Computed values

antiperovskite Sc3InC (Pm-3m) was studied in RPBE, where its bulk modulus K equals 92 GPa.

Within PET-MAD-S 1.6 (machine-learned potential), orthorhombic ordered Zr0.5Ti0.5O2 (Pmma) (-1.5% (001) biaxial strain) is found to have an E_strain of 4.688 meV/atom and a mean biaxial stress (tension positive) of -3.877 GPa.

Within optB88-vdW, orthorhombic TiWAs2 (Imm2) (-1% (010) biaxial strain) is found to have an E_strain of 2.323 meV/atom and a mean biaxial stress (tension positive) of -2.270 GPa.

Within DFT-PBE, SrFe9As3P2 (P63/mmc) is found to have a maximum local spin moment of 2.050 Bohr magnetons.

Within DFT-PBEsol, orthorhombic ordered GaP0.5As0.5 (Pmn2_1) is found to have a bulk modulus K of 77 GPa.

Within DFT (LDA), SnGe2C3 (Cm) (remark: doubtful) is found to have an electron effective mass m* of 0.32 mₑ.

Within DFT-PBE, cubic ordered Mg0.75Zn0.25O (Pm-3m) (+2% (001) biaxial strain) is found to have a mass per unit volume of 4.203 g/cm^3, an average nearest-neighbor distance of 2.104 Å, a shortest O nearest-neighbour distance of 2.104 Å, a longest O–X distance (X = first-shell neighbor) of 2.179 Å and a lattice strain Δd/d_0 of the (001) planes of -1.510 %.

Within PET-OMat-S (machine-learned potential), trigonal Nb4CN3 (P3m1) (P3m1 site ordering, fraction of unlike pairs = 25%) is found to have a heat of formation of -0.81 eV atom⁻¹.

Within DFT (LDA), SbB3N4 (P-6m2) is found to have a heat of formation of 0.90 eV atom⁻¹.

Within DFT-PBEsol, cubic Ni4TiGeO8 (F-43m) (biaxially strained by +2.25% in the (111) plane, cell otherwise fixed) is found to have an average nearest-neighbor distance of 1.901 Å, a shortest Ge nearest-neighbour distance of 1.822 Å and a longest Ge–X distance (X = first-shell neighbor) of 1.827 Å.

Within SCAN, L12 TaIr3 (Pm-3m) (+1.5% (001) biaxial strain) is found to have a mean atomic volume of 14.5 Å³ per atom. In the lab, unstrained TaIr3 (Pm-3m) shows a volume of 14.70 Å³/atom (diffraction).

orthorhombic vanadia (Pmmn) was studied in RPBE, where its calculated minimum direct band gap equals 2.027 eV. Measurements on it find a smallest direct gap of 2.3 eV (powder, diffuse reflectance).